Q: What does r2SCAN+rVV10 give for Cu2PuBr8 (space group C2/m)?
A: The cell volume per atom is 31.2 Å³ per atom.

Q: What does r²SCAN give for a chemically disordered alloy of Ir$_{0.067}$Ga$_{0.933}$As (space group F$\bar{4}$3m)?
A: The cell volume per atom is 22.6 Å³ per atom.

Q: What does r2SCAN+U give for a chemically disordered alloy of Ta$_{2}$V$_{0.25}$Ni$_{0.75}$O$_{6}$ (space group P4$_{2}$/mnm)?
A: The cell volume per atom is 11.4 Å³ per atom.

In the lab, MnPtSb (F-43m) shows a volume of 19.86 Å³/atom (diffraction).
Q: What does r²SCAN give for C1b MnPtSb?
A: The cell volume per atom is 20.0 Å³ per atom.

Q: What does r²SCAN give for Nb$_{4}$FeP (space group P4/mcc)?
A: The cell volume per atom is 15.8 Å³ per atom.

Task: estimate the r²SCAN result for Ce3CI5 (space group P-1).
Answer: cell volume per atom 38.3 Å³ per atom

Q: What does r²SCAN give for a random alloy of Cu2CdSi0.125Ge0.875S4 (space group Pmn21)?
A: The cell volume per atom is 19.7 Å³ per atom.

Q: What does r²SCAN give for a chemically disordered alloy of In$_{0.9}$Ga$_{0.1}$TaO$_{4}$ (space group P2/c)?
A: The cell volume per atom is 11.9 Å³ per atom.

As measured, Zn2VO(PO4)2 (I4cm) has a volume of 12.85 Å³/atom (293 K, diffraction).
Q: What does r2SCAN+U give for Zn$_{2}$VO(PO$_{4}$)$_{2}$ (space group I4cm)?
A: The cell volume per atom is 12.9 Å³ per atom.

Task: estimate the r2SCAN+rVV10 result for a chemically disordered alloy of ZnS$_{0.244}$Te$_{0.756}$ (space group F$\bar{4}$3m).
Answer: cell volume per atom 25.7 Å³ per atom

Q: What does r²SCAN give for a random alloy of SrAg0.5Cu0.5SF (space group P4/nmm) (remark: The cell didn't keep the structure that is given, since its atoms moved up to 1.3 Å from their sites and the atoms of one kind of site moved 0.43 Å together, so its values are those of a distorted form)?
A: The cell volume per atom is 18.5 Å³ per atom.

Task: estimate the r2SCAN+rVV10 result for Rh$_{2}$AsTe (space group P4mm).
Answer: cell volume per atom 21.8 Å³ per atom

When Cu10Sn3 (P63/m) is measured, the volume is 14.02 Å³/atom (diffraction).
Q: What does r²SCAN give for Cu$_{10}$Sn$_{3}$ (space group P6$_{3}$/m)?
A: The cell volume per atom is 13.8 Å³ per atom.

Task: estimate the r²SCAN result for Mg$_{3}$MoN$_{3}$ (space group Cmcm).
Answer: cell volume per atom 11.9 Å³ per atom

Task: estimate the r2SCAN+rVV10 result for CoSc7Br12 (space group R-3).
Answer: cell volume per atom 26.1 Å³ per atom

Task: estimate the r2SCAN+rVV10 result for a chemically disordered alloy of PbS$_{0.371}$Te$_{0.629}$ (space group Fm$\bar{3}$m).
Answer: cell volume per atom 31.3 Å³ per atom

Q: What does r2SCAN+U give for a chemically disordered alloy of Dy$_{0.75}$Gd$_{0.25}$VO$_{3}$ (space group Pnma)?
A: The cell volume per atom is 11.3 Å³ per atom.

In experiments on MgTiO3 (R-3), the volume is 10.26 Å³/atom (diffraction).
Q: What does r²SCAN give for LiNbO3-type MgTiO3 (space group R3c)?
A: The cell volume per atom is 10.2 Å³ per atom.

Task: estimate the r²SCAN result for kappa-phase Zr$_{9}$Mo$_{4}$Ni.
Answer: cell volume per atom 20.2 Å³ per atom

Task: estimate the r2SCAN+rVV10 result for TiSnSe4 (space group C2/m).
Answer: cell volume per atom 24.4 Å³ per atom

Task: estimate the r²SCAN result for Sc$_{4}$C$_{5}$ (space group Pbam).
Answer: cell volume per atom 12.8 Å³ per atom

Task: estimate the r²SCAN result for a random alloy of Cu2ZnGeS3Se (space group I-42m).
Answer: cell volume per atom 19.3 Å³ per atom

Task: estimate the r²SCAN result for ScCrO4 (space group I41/amd).
Answer: cell volume per atom 11.6 Å³ per atom

Q: What does r2SCAN+rVV10 give for a chemically disordered alloy of V$_{0.067}$Hg$_{0.933}$Se (space group F$\bar{4}$3m)?
A: The cell volume per atom is 28.7 Å³ per atom.

Q: What does r²SCAN give for ordered In$_{0.5}$Al$_{0.5}$P (space group P$\bar{4}$m2)?
A: The cell volume per atom is 23.0 Å³ per atom.

Task: estimate the r²SCAN result for YTi$_{4}$N$_{6}$ (space group Cmcm).
Answer: cell volume per atom 10.5 Å³ per atom

Q: What does r²SCAN give for La$_{3}$CrWO$_{6}$S$_{3}$ (space group P6$_{3}$/m)?
A: The cell volume per atom is 15.3 Å³ per atom.

Task: estimate the r²SCAN result for a disordered solid solution of CuInxB1−xSe2 (x = 0.25) (space group I-42d).
Answer: cell volume per atom 18.7 Å³ per atom

Q: What does r2SCAN+rVV10 give for Cs$_{3}$Al$_{2}$Sb$_{3}$ (space group P2$_{1}$/m)?
A: The cell volume per atom is 37.3 Å³ per atom.

Task: estimate the r2SCAN+U result for a chemically disordered alloy of LuCr$_{0.5}$V$_{0.5}$O$_{3}$ (space group Pnma).
Answer: cell volume per atom 10.8 Å³ per atom

Q: What does r2SCAN+rVV10 give for a chemically disordered alloy of Sr$_{0.75}$Ba$_{2.25}$GeO (space group Pnma)?
A: The cell volume per atom is 29.2 Å³ per atom.

Task: estimate the r²SCAN result for a chemically disordered alloy of Cu$_{2}$CdSi$_{0.5}$Ge$_{0.5}$S$_{4}$ (space group Pmn2$_{1}$).
Answer: cell volume per atom 19.4 Å³ per atom